Calculated properties

According to DFT (r2SCAN), Ga5Mn2Hf (I4/mmm) (spins alternating (101) planes) has a mean atomic volume of 16 Å3/atom.
At the PET-OMat-S (machine-learned potential) level, Ir3Pd2 (I4/mmm) shows a mean atomic volume of 15 Å3/atom.
At the DFT (r2SCAN) level, InKSe2 (I-42d) shows a mean atomic volume of 33 Å3/atom. Experimentally, InKSe2 (C2/c) has a volume of 31.17 Å³/atom (diffraction).
At the DFT (r2SCAN) level, ScNaSe2 (P3m1) shows a mean atomic volume of 25 Å3/atom.
According to LAK, Sr2TeSe2 (I4/mmm) (at 3 GPa) has a mean atomic volume of 30 Å3/atom.
At the DFT (PBEsol) level, PbGe2SSe2 (P3m1) shows a mean atomic volume of 23 Å3/atom.
According to DFT (r2SCAN), ZrSi2O6 (C2) has a mean atomic volume of 15 Å3/atom.
According to PET-OMat-S (machine-learned potential), Zn4SeSTe2 (Fmm2) has a mean atomic volume of 26 Å3/atom.
According to PET-OMat-S (machine-learned potential), In4CuCo2 (C2/m) (remark: doubtful: it relaxed to a cell whose proportions differ from the given one's by over 8%) has a mean atomic volume of 19 Å3/atom.
At the hybrid DFT (HSE06) level, Al5Ga2P4As3 (R3m) (+1% biaxial strain in the (10-10) plane) shows a mean atomic volume of 22 Å3/atom.
According to DFT (r2SCAN), Ir3CuAl3 (R3m) (-2.4% biaxial strain in the (10-10) plane) has a mean atomic volume of 14 Å3/atom.
At the PET-MAD-S 1.6 (machine-learned potential) level, A15 AuV3 (+1.5% biaxial strain in the (111) plane) shows a mean atomic volume of 14 Å3/atom. In the lab, unstrained AuV3 (Pm-3m) shows a volume of 15.57 Å³/atom (diffraction).
According to HISS+SOC, C54 titanium digermanide has a mean atomic volume of 15 Å3/atom. In experiments on it, the volume is 15.97 Å³/atom (diffraction).
According to DFT (r2SCAN), Al2Mo5 (C2/m) has a mean atomic volume of 15 Å3/atom.
According to r²SCAN+D3(BJ), Ta4Zr4TeSe3 (I4mm) has a mean atomic volume of 21 Å3/atom.
At the PET-OMAD-S (machine-learned potential) level, PbSnSi6C4Ge4 (Amm2) shows a mean atomic volume of 17 Å3/atom.